compound, symmetry, functional, atomic volume [Å^3/atom], measured
Nb3Rh intermetallic, Fm-3m, PBEsol, 16.3, Nb3Rh (Pm-3n): volume = 16.73 Å³/atom (diffraction)